Simulation summary

1. Hf$_2$Mo (Cmcm, #63), under uniaxial strain of +1% in the [010] direction: r²SCAN a-axis lattice constant 3.370 Å, b-axis lattice constant 14.36 Å, unit-cell edge length c 4.913 Å, density ρ 12.65 g/cm³, average nearest-neighbour interatomic distance 2.734 Å, shortest bond length from Mo to its first coordination sphere 2.712 Å
2. Cd$_3$ZnTe$_4$ (Pm, #6): r²SCAN mean Cd–neighbor distance (4 nearest neighbors) 2.830 Å
3. V$_4$SiGe$_3$ (R3, #146): HSE calculated E$_{gap}$ 0.00 eV
4. HfO2 (P42/nmc): GGA-PBEsol calculated minimum direct band gap 4.676 eV [expt.: HfO2 (monoclinic, P21/c): smallest direct gap 5.61 eV (powder, 300 K, diffuse reflectance)]
5. NaZnSeH (R$\bar{3}$m, #166), (11$\bar{2}$0) biaxial strain, ε = -0.75%: rev-vdW-DF2 volume per atom 18.6 A^3/atom
6. MnPt$_8$ (I4/mmm, #139), [100]–[001] shear strain: +2.25%: GGA-PBEsol (remark: without LO-TO splitting) maximum zone-center phonon frequency (no LO-TO splitting) 216 cm-1
7. AlBN$_2$ (P3m1, #156): DD-r2SCANH calculated E$_{gap}$ 6.36 eV
8. MgZn3Se3Te (Pmm2), on the lattice of CdZn3Se3Te: GGA-PBEsol (remark: without LO-TO splitting) maximum zone-center phonon frequency (no LO-TO splitting) 307 cm-1
9. In$_4$PAs$_2$Sb (P$\bar{4}$m2, #115): GGA-PBEsol (remark: without LO-TO splitting) maximum zone-center phonon frequency (no LO-TO splitting) 288 cm-1
10. Li4HfPtO6 (C2): r2SCAN+D3(BJ)-ATM highest Gamma-point phonon wavenumber of the calculated cell 629.9 cm-1, alloy formation enthalpy from the C2/m parent compounds Li$_2$PtO$_3$ and Li$_2$HfO$_3$ 3.597 meV/atom
11. KBe$_2$BO$_3$F$_2$ (R32, #155): r²SCAN static dielectric constant 5.2
12. RbCsY$_2$Se$_4$ (P$\bar{6}$m2, #187): HSE calculated E$_{gap}$ 2.79 eV
13. WTlOBr$_4$ (C2/m, #12), (100) biaxial strain, ε = +0.8%: r2SCAN+rVV10 (remark: without LO-TO splitting) maximum zone-center phonon frequency (no LO-TO splitting) 397 cm-1
14. Pb$_8$Si$_7$C (R3m, #160): PET-OMAD-S (machine-learned potential) volume per atom 27.9 A^3/atom
15. frankdicksonite (BaF$_2$), initial symmetry C2/m: GGA-PBEsol (remark: without LO-TO splitting) maximum zone-center phonon frequency (no LO-TO splitting) 241 cm-1 [expt.: highest zone-centre phonon 240.9 cm⁻¹ (fluorite, single crystal, 300 K, Raman spectroscopy)]
16. Y$_4$Au$_3$Cd (P4/mmm, #123): GGA-PBEsol ΔE$_f$ -0.75 eV atom⁻¹
17. K$_3$ScCl$_6$ (R$\bar{3}$, #148), under uniaxial strain of +2.4% in the [0001] direction: HSE lowest zone-centre optic mode frequency (negative when imaginary) 53.23 cm-1
18. NiSiGe (Pmn21), on the lattice of PtSiGe: HSE calculated E$_{gap}$ 0.00 eV
19. AgPd$_5$Al$_4$ (P4/mmm, #123): GGA-PBEsol bulk modulus 164 GPa
20. SrInN (P4/nmm, #129): PET-MAD-S 1.6 (machine-learned potential) (remark: without LO-TO splitting) maximum zone-center phonon frequency (no LO-TO splitting) 617 cm-1
21. Ga$_2$AlN$_3$ (P3m1, #156): r²SCAN a-axis lattice constant 3.154 Å, unit-cell edge length c 7.727 Å, density ρ 5.202 g/cm³, average nearest-neighbour interatomic distance 1.917 Å, shortest bond length from N to its first coordination sphere 1.883 Å, longest center-to-vertex distance in the N coordination polyhedron 1.964 Å
22. TlK4CuO2S (P4/mmm): evGW0@r2SCAN calculated E$_{gap}$ 2.44 eV
23. Na$_2$Pb$_2$S$_3$ (C2/m, #12), +1.5% axial strain along [001] at fixed cross-section: HSE12 calculated minimum direct band gap 2.352 eV
24. KYO$_2$ (P6$_3$/mmc, #194): HISS+SOC calculated minimum direct band gap 6.621 eV
25. Ti$_2$Nb$_2$VN$_5$ (P3m1, #156): GGA-PBEsol ΔE$_f$ -1.41 eV atom⁻¹
26. Y₄AlGaSi₄ (yttrium aluminum gallium silicide) (C2/m): AM05 ΔE$_f$ -0.79 eV atom⁻¹
27. GaAl$_2$N$_3$ (P$\bar{3}$m1, #164), [0001]–[1$\bar{1}$00] shear strain: +1.2%: HSE06+BSE refractive index at 589 nm including excitonic effects 2.497 [expt.: GaAl2N3 (alloy, P63mc): refractive index 2.176 (film, in the basal plane, prism coupling at 632.8 nm)]
28. LiKSO$_4$ (I$\bar{4}$, #82): LDA direction-averaged optical dielectric constant 2.114, static refractive index n(0) averaged over directions 1.454, optical birefringence (extraordinary minus ordinary) -0.005 [expt.: LiKSO4 (II, P63): size of the birefringence 0.0006 (at 546.1 nm); LiKSO4 (hexagonal 6, P63): refractive index 1.474 (at 546 nm, in the basal plane)]
29. NaAlTe$_2$ (P$\bar{4}$m2, #115): GGA-PBEsol harmonic mean of the directional hole effective masses 0.818 m_e, c$_{11}$ 56.76 GPa, c$_{12}$ 8.02 GPa, c$_{13}$ 19.80 GPa, c$_{33}$ 48.05 GPa
30. Ca$_2$BiSbO$_6$ (C2/m, #12): r²SCAN ΔE$_f$ -2.21 eV atom⁻¹
31. RbSnP (P3m1, #156): TASK calculated minimum direct band gap 1.780 eV
32. CaCu2AlS4 (I-42m), on the lattice of CaAg2AlS4: r²SCAN average nearest-neighbour interatomic distance 2.430 Å, average nearest-neighbor distance at the 4-coordinate Cu site 2.520 Å